Simulation summary

We ran PBE on tetragonal cesium lithium chloride (CsLiCl2) (P4/nmm, #129) and found that its volume is 29.5 Å³/atom. When Be3N2 (R-3c) is calculated with PBE, the volume is 6.7 Å³/atom. Experiment gives Be3N2 (Ia-3) a volume of 6.75 Å³/atom (diffraction). We ran r2SCAN on orthorhombic potassium thallium copper chloride (K2Tl4Cu3Cl10) (Pmm2, #25) and found that its volume is 25.7 Å³/atom. When zircon ScVO4 is calculated with r2SCAN, the volume is 11.7 Å³/atom. When it is measured, the volume is 11.72 Å³/atom (diffraction). When monoclinic francium copper neptunium telluride (FrCuNpTe3) (P21/m, #11) is calculated with r²SCAN+rVV10, the volume is 37.1 Å³/atom. We ran PBE on trigonal lanthanum magnesium tin iodide (LaMgSnI) (P-3m1, #164) and found that its volume is 37.6 Å³/atom. We ran r²SCAN+rVV10 on CsHgScF6 (Pmmm) and found that its volume is 19.1 Å³/atom. We ran PBE on tetragonal rubidium silver telluride (RbAgTe) (P4/nmm, #129) and found that its volume is 33.9 Å³/atom. When LiAlSiO4 (I-4) is calculated with r²SCAN+D4, the volume is 11.3 Å³/atom. When LiAlSiO4 (Pna21) is measured, the volume is 11.54 Å³/atom (diffraction). When KNaSO4 (P31c) is calculated with r2SCAN, the volume is 15.9 Å³/atom. In the lab, KNaSO4 (P3m1) shows a volume of 13.96 Å³/atom (diffraction). When Ba2Bi2O5 (P21/c) is calculated with r2SCAN, the volume is 18.9 Å³/atom. We ran HSEsol on rhombohedral rubidium lutetium selenide (RbLuSe2) (R-3m, #166) and found that its volume is 28.6 Å³/atom. As measured, it has a volume of 29.06 Å³/atom (153 K, diffraction). When rhombohedral sodium neodymium telluride (NaNdTe2) (R-3m, #166) is calculated with PBE, the volume is 33.9 Å³/atom. When tetragonal potassium cobalt chloride (KCoCl4) (I41/a, #88) is calculated with r²SCAN+U, the volume is 28.6 Å³/atom. When C14 LuTc2 is calculated with r2SCAN, the volume is 17.6 Å³/atom. We ran r²SCAN+rVV10 on monoclinic manganese niobium sulfide (MnNb2S4) (C2, #5) and found that its volume is 19.0 Å³/atom. When NaIr2Si2 (I4/mmm) is calculated with r2SCAN, the volume is 16.2 Å³/atom. We ran r2SCAN on hexagonal scandium manganese carbide (ScMnC2) (P63/mmc, #194) and found that its volume is 10.6 Å³/atom. We ran PBE on RbNdTe4 (P4/nbm) and found that its volume is 37.8 Å³/atom. Measurements on it find a volume of 36.10 Å³/atom (diffraction). We ran PBE on tetragonal strontium lanthanum scandium oxide (SrLa2Sc2O7) (I4/mmm, #139) and found that its volume is 14.5 Å³/atom. When monoclinic Cl2 O2 U1 (C2/m, #12) is calculated with r²SCAN+U, the volume is 35.5 Å³/atom. Experiment gives Cl2 O2 U1 (Pnma) a volume of 20.99 Å³/atom (diffraction). We ran PBE on B2 ZrCo and found that its volume is 16.3 Å³/atom. Experimentally, it has a volume of 16.29 Å³/atom (diffraction). We ran PBE on Be2MnN2 (C2/c) and found that its volume is 8.2 Å³/atom. When Ta3Nb (Fm-3m) is calculated with r2SCAN, the volume is 18.1 Å³/atom.